Computed values

r2SCAN gives rhombohedral GaAl₃AsSb₃ (space group R3m, no. 160) (+1.5% uniaxial strain along [1-100]) a unit-cell edge length a of 4.318 Å, a cell parameter along the c axis of 41.78 Å, a volumetric mass density of 4.406 g/cm3, an average nearest-neighbor distance of 2.591 Å, a shortest Ga nearest-neighbour distance of 2.638 Å and a longest Ga bond length in the first coordination shell of 2.649 Å.
r2SCAN predicts that orthorhombic Rb₂PtSe₂ (rubidium platinum selenide) (space group Immm, no. 71) has a unit-cell edge length a of 3.795 Å, a lattice constant b of 7.641 Å, a cell parameter along the c axis of 10.17 Å, a volumetric mass density of 5.898 g/cm3, an average nearest-neighbor distance of 2.892 Å and a shortest Pt nearest-neighbour distance of 2.498 Å.
r2SCAN gives V2NbFe (space group P4/mmm) (remark: doubtful) a unit-cell edge length a of 3.053 Å, a cell parameter along the c axis of 6.136 Å, a volumetric mass density of 7.278 g/cm3 and an average nearest-neighbor distance of 2.620 Å.
PBEsol predicts that monoclinic Ge₆SiC (space group Pm, no. 6) has a unit-cell edge length a of 6.551 Å, a lattice constant b of 3.809 Å, a cell parameter along the c axis of 6.606 Å, a volumetric mass density of 5.085 g/cm3, an average nearest-neighbor distance of 2.204 Å and a conventional unit cell angle β of 109.5 deg.
PBEsol predicts that monoclinic SnGe₂SeS₂ (space group Cm, no. 8) has a unit-cell edge length a of 6.910 Å, a lattice constant b of 3.906 Å, a cell parameter along the c axis of 9.611 Å, a volumetric mass density of 5.212 g/cm3, an average nearest-neighbor distance of 2.603 Å and an average bond length from S to its 3 closest atoms of 2.613 Å.
r2SCAN gives orthorhombic Au-Ag compound AuAg₂ (space group Immm, no. 71) a unit-cell edge length a of 2.880 Å, a lattice constant b of 4.145 Å, a cell parameter along the c axis of 8.728 Å, a volumetric mass density of 13.15 g/cm3 and an average nearest-neighbor distance of 2.880 Å.
PBEsol predicts that rock-salt barium monotelluride (space group Fm3̄m, no. 225) (at 0.5 GPa) has a unit-cell edge length a of 6.919 Å, a volumetric mass density of 5.313 g/cm3, an average nearest-neighbor distance of 3.459 Å, a shortest Ba nearest-neighbour distance of 3.459 Å, a longest Ba bond length in the first coordination shell of 3.459 Å and a change in cell volume of -1.494 %. Experimentally, BaTe (Fm-3m) at ambient pressure has a density of 5.13 g/cm³ (298 K). Experimentally, BaTe (NaCl type, Fm-3m) at ambient pressure has a = 7.001 Å (298 K).
r2SCAN predicts that chalcopyrite ZnSiAs2 (space group I-42d) (at 2 GPa) has a unit-cell edge length a of 5.560 Å, a cell parameter along the c axis of 10.84 Å, a volumetric mass density of 4.823 g/cm3, an average nearest-neighbor distance of 2.368 Å, a shortest Si nearest-neighbour distance of 2.348 Å and a longest Si bond length in the first coordination shell of 2.348 Å. Measurements on ZnSiAs2 (I-42d) at ambient pressure find a = 5.61, c = 10.88 Å. Measurements on ZnSiAs2 (chalcopyrite, I-42d) at ambient pressure find a density of 4.7 g/cm³.
r2SCAN gives gamma-TiCu (space group P4/nmm, no. 129) (+1.5% biaxial strain in the (110) plane) a unit-cell edge length a of 3.108 Å, a cell parameter along the c axis of 5.950 Å, a volumetric mass density of 6.440 g/cm3, an average nearest-neighbor distance of 2.570 Å, a shortest Cu nearest-neighbour distance of 2.524 Å and a longest Cu bond length in the first coordination shell of 2.753 Å. Experiment gives unstrained TiCu (amorphous) a density of 6.25 g/cm³. Experiment gives unstrained TiCu (γ, tetragonal, P4/nmm) a = 3.13, c = 5.91 Å (X-ray powder diffraction).
r2SCAN predicts that La3SnO (space group Pm-3m) has a unit-cell edge length a of 5.054 Å, a volumetric mass density of 7.091 g/cm3 and an average nearest-neighbor distance of 2.737 Å.
r2SCAN predicts that monoclinic Mg₃Te₂S (space group Cc, no. 9) has a unit-cell edge length a of 7.576 Å, a lattice constant b of 13.15 Å, a cell parameter along the c axis of 7.542 Å, a volumetric mass density of 3.369 g/cm3, an average nearest-neighbor distance of 2.578 Å and a conventional unit cell angle β of 109.1 deg.
PBEsol predicts that monoclinic LuVO₄ (lutetium vanadate) (space group P2/c, no. 13) has a unit-cell edge length a of 4.852 Å, a lattice constant b of 5.273 Å, a cell parameter along the c axis of 5.102 Å, a volumetric mass density of 7.431 g/cm3, an average nearest-neighbor distance of 1.844 Å and a conventional unit cell angle β of 96.95 deg. In experiments on LuVO4 (zircon-type, I41/amd), the density is 6.266 g/cm³ (single crystal, 296 K, X-ray density, single-crystal X-ray diffraction).